Calculated properties

Mg5SSe3Te (Imm2), (100) surface, 4.3 Å film / DFT (PBE) / ionization energy 5.68 eV
InGa₄AlN₆ (Cm), point defect V_Ga⁰ (site 2 of 4), calculated in a cell of 36 atoms / DFT-LDA / mean outward shift of the defect site's first shell of neighbours 0.178 Å / largest shift of a host atom 0.217 Å
AuAg₃ (P6₃/mmc), point defect Ni_Au, on 1 of 6 sublattice sites / DFT (PBEsol) (remark: doubtful) / substitution energy 1.02 eV
Ag₃Li₂Cd (P3̄m1) / DFT (PBEsol) (remark: doubtful) / energy of mixing from AgCd and AgLi in the Pm-3m structure -35.26 meV/atom
ordered In₀.₅Al₀.₅N (010) surface (Pmc2₁), 17.3 Å thick / MACE-MPA-0 (machine-learned potential) / surface energy 1.45 J/m2
SnSb₂Te₄ (R3̄m) / r2SCAN+rVV10 (remark: doubtful: it includes the strain energy of another functional's geometry) / formation energy -0.18 eV/atom; vs lab value: formation enthalpy -143.6 kJ/mol (powder, 298 K, EMF of concentration cells)
spinel FeSc₂S₄ / MS2 / largest spin moment on one atom 3.411 μB
Co₄NiCu (Cm) / DFT (PBE) / volume 11.0 Å³/atom
WSiGe (010) surface (Pmmn), 4.0 Å thick / DFT (r2SCAN) (remark: doubtful: it includes the strain energy of another functional's geometry) / surface energy 2.00 J/m2
ordered WS₁.₇₅Te₀.₂₅ (P3m1), point defect P_S (site 2 of 7), on 1 of 21 sublattice sites / SevenNet-l3i5 (machine-learned potential) (remark: doubtful: it includes the strain energy of another functional's geometry) / substitution energy 1.16 eV
MoReS4 (Pmma), sheet, 1 layer / PBE+D3(BJ) / mean distance to the nearest neighbour 2.391 Å / height between the outermost atoms 3.306 Å / lattice constant a 3.100 Å / lattice constant b 5.490 Å
ordered Mg₀.₅Cd₀.₅O (110) surface (P4/mmm), 4.6 Å thick / PW91 / electron affinity 3.87 eV